[HSE06 hybrid DFT] H2InAsO5 (space group P-1), Cd substituting for In, 1 in 4: energy of substitution = 3.4 eV
[vdW-DF-cx] Ir2Pt, slab cut parallel to the (010) plane, t ≈ 12 Å, outermost Ir atoms replaced with Cu: WF = 5.2 eV
[HSE06 hybrid DFT] β-HfMo2O8 (space group C2/c), Bi substituting for Hf, 1 in 4: computed largest energy gap near the Fermi level = 2.339 eV, computed E_LUMO − E_HOMO = 0.750 eV, net spin magnetization integrated over the cell = 1 μ_B, maximum local spin moment = 0.220 μ_B
[r2SCAN meta-GGA] Al4NP3 (space group Amm2, #38), neutral nitrogen vacancy defect, supercell of 32 atoms: computed largest energy gap near the Fermi level = 0.587 eV, computed E_LUMO − E_HOMO = 0.000 eV
[HSE06 hybrid DFT] Zr2TiAl3 (space group P6_3/mmc, #194) (remark: doubtful: it includes the strain energy of another functional's geometry): formation energy per atom = -0.5 eV/atom
[r2SCAN meta-GGA] CuO (copper monoxide) (space group Fm-3m, #225): cell volume per atom = 9 Å³/atom [observed: CuO (C2/c): volume 9.85 Å³/atom (diffraction)]
[HSE06 hybrid DFT] 4H-barium ruthenium trioxide, iron at the ruthenium position, 1 out of 8: net spin magnetization integrated over the cell = 5.99 μ_B, maximum local spin moment = 4.053 μ_B
[r²SCAN+rVV10] NiAgCu3 (space group R3m, #160): magnetic moment = 0.1 Bohr magnetons per atom
[r2SCAN meta-GGA] CuInSn (space group P4_2/mmc, #131): formation energy per atom = 0.0 eV/atom
[r²SCAN+SOC] NaLiZnTe2(11-20) slab (space group P3m1, #156), slab thickness = 11.0 Å (remark: doubtful: it includes the strain energy of another functional's geometry): surface energy per unit area = 0.3 J/m2
[r²SCAN+rVV10] Ca2MnBr6, neutral bromine vacancy defect (next to 3 Ca) in a sheet, supercell of 27 atoms: net spin magnetization integrated over the cell = 14 μ_B, maximum local spin moment = 4.441 μ_B
[DFT (PBEsol)] Hf2PtNiSi2(11-20) slab (space group R3m, #160), slab thickness = 10.4 Å (remark: doubtful: the gap is so narrow that the bands may be crossed or inverted): computed energy band gap = 0.0 eV
[DFT (PBEsol)] NaLiO2(11-20) slab (space group P6_3/mmc, #194), slab thickness = 4.9 Å: VBM depth below vacuum = 3.5 eV
[r²SCAN+rVV10] NiTaO4(110) slab (space group I4_1md, #109), slab thickness = 7.0 Å: maximum local spin moment = 0.968 μ_B
[HSE12s] Sc4PdZnGa2, (11-20) film, about 9 Å thick ({110} on the underlying cubic axes), with Al for the outermost Ga: WF = 3.7 eV
[r2SCAN meta-GGA] CaAgZnSi2 (space group I-4m2, #119), neutral native silver interstitial, supercell of 25 atoms: D(E) averaged from about 0.4 eV below to about 0.4 eV above EF = 0.164 states/eV per atom
[DFT (PBEsol)] Mg4IrRh3 (space group R-3m, #166): bulk elastic modulus = 135 GPa
[r²SCAN+D3(BJ)] W2Mo5 (space group I4/mmm, #139), neutral tungsten-on-molybdenum antisite defect (next to 8 W), 35-atom cell, W-rich growth conditions: formation energy E_f = 0.0 eV
[r2SCAN meta-GGA] InGa7P5As3 (space group Pm, #6), neutral oxygen in an interstitial position, supercell of 32 atoms: computed largest energy gap near the Fermi level = 1.443 eV, computed E_LUMO − E_HOMO = 1.443 eV
[HSE06 hybrid DFT] L12 TaCo3 (space group Pm-3m, #221): D(E) averaged from about 0.4 eV below to about 0.4 eV above EF = 0.383 states/eV per atom
[SG4] YHf2N3, slab cut parallel to the (11-20) plane, thickness ≈ 10 Å, indices referred to the ordered cell: WF = 2.8 eV
[DFT (PBEsol)] Sr2LaRh(11-20) slab (space group R3m, #160), slab thickness = 4.1 Å (remark: doubtful: the cells may differ in a second way, such as a distortion that only some of them made, so their differences needn't come from the stated change): D(E) averaged from about 0.2 eV below to about 0.2 eV above EF = 1.336 states/eV per atom
[DFT-LDA] ScAgZn2(110) slab (space group Fm-3m, #225), slab thickness = 4.5 Å (remark: doubtful: it includes the strain energy of another functional's geometry): surface energy per unit area = 1.5 J/m2
[DFT-LDA] PtPd2Te3Se3, 2D slab (remark: doubtful): VBM depth below vacuum = 4.9 eV
[PBEsol+DMFT] 2H-niobium(IV) sulfide, phosphorus at the sulfur position, 25% P-doped: largest screened d-shell local moment in the paramagnetic phase = 0.177 μ_B, largest instantaneous d-shell moment m_inst = 1.708 μ_B
[r2SCAN meta-GGA] Ba3Cu4P4 (space group P-3m1, #164): cell length a = 4.085 Å, c = 16.68 Å
[r2SCAN meta-GGA] Zr3GaN2 (space group P6_3/mmc, #194), lead at the gallium position, 1 out of 6: energy of substitution = 0.5 eV
[DFT-LDA] Pd3Cu13 (space group Amm2), neutral Pd-on-Cu antisite (site 6 of 7), 32-atom cell: D(E) averaged from about 0.4 eV below to about 0.4 eV above EF = 0.324 states/eV per atom
[r²SCAN+D4] CdTe (cadmium(II) telluride) (space group Pmmn, #59), indium at the cadmium position (site 2 of 2), 1 out of 12 (remark: doubtful: it relaxed to a cell whose proportions differ from the given one's by over 8%): computed largest energy gap near the Fermi level = 1.069 eV, computed E_LUMO − E_HOMO = 0.000 eV [observed: undoped CdTe (zinc blende, F-43m): band gap 1.47 eV (298 K)]
[HSE06+D3] WMoSTe2Se (space group Pm, #6): cell volume per atom = 22 Å³/atom
[optB88-vdW] La3Cu(110) slab (space group P4/mmm, #123), slab thickness = 10.3 Å: D(E) averaged from about 0.2 eV below to about 0.2 eV above EF = 1.286 states/eV per atom
[r2SCAN meta-GGA] Rb2PdF3Br(110) slab (space group Amm2, #38), slab thickness = 7.2 Å (remark: doubtful: the cells may differ in a second way, such as a distortion that only some of them made, so their differences needn't come from the stated change): VBM depth below vacuum = 5.1 eV